[PET-MAD-S 1.6 (machine-learned potential)] HfZr2Ti4N7 (space group R3m): compression modulus = 231 GPa
[r2SCAN meta-GGA] KIrS2 (space group R-3m), neutral S interstitial, 28-atom cell: greatest distance moved by any host atom = 0.536 Å
[TASK] Ag3AsSe4 (space group Pmn2_1, no. 31), Bi substitutional on As (Bi_As), 1 out of 4: calculated largest spacing between adjacent energy levels near the Fermi level = 1.167 eV, calculated highest occupied to lowest unoccupied eigenvalue gap = 0.125 eV
[DFT (PBEsol)] CoIrGe2 (space group P4/mmm, no. 123), (110)-oriented surface, 6.2 Å thin film: D(E) averaged from about 0.2 eV below to about 0.2 eV above EF = 0.831 states/eV per atom, spin polarization near the Fermi level = -28.63 %, maximum site-projected spin moment = 0.506 Bohr magnetons
[DFT (PBEsol)] Cu5YLa4 (space group P4/mmm, no. 123): calculated Eg = 0.00 eV
[optB88-vdW] AlB2-type YSi2: D(E) averaged from about 0.4 eV below to about 0.4 eV above EF = 0.532 states/eV per atom
[r2SCAN meta-GGA] L12 TaIr3 (space group Pm-3m): mean atomic volume = 14.8 Å³ per atom [measured: volume 14.67 Å³/atom (diffraction)]
[PET-OMat-S (machine-learned potential)] PdHf7N8 (space group Cm, no. 8), distant pair (remark: doubtful: a label or description may not fit the structure that was computed): binding energy Eb of the defect pair (negative for attraction) = -0.368 eV
[r2SCAN meta-GGA] V2IrC (space group P63/mmc), (11-20) surface, 5.6 Å film: workfunction = 4.28 eV
[DFT-LDA] Bi2InY (space group P4/mmm, no. 123), (110)-oriented surface, 5.9 Å thin film: D(E) averaged from about 0.2 eV below to about 0.2 eV above EF = 0.600 states/eV per atom
[r2SCAN meta-GGA] AlNiRh2 (space group Fm-3m, no. 225), (110)-oriented surface, 6.2 Å thin film: D(E) averaged from about 0.2 eV below to about 0.2 eV above EF = 0.567 states/eV per atom, spin polarization near the Fermi level = -36.91 %, maximum site-projected spin moment = 1.165 Bohr magnetons
[rSCAN] ordered Ge1.5Si1.5C (space group Pmm2, no. 25): D(E) averaged from about 0.4 eV below to about 0.4 eV above EF = 0.044 states/eV per atom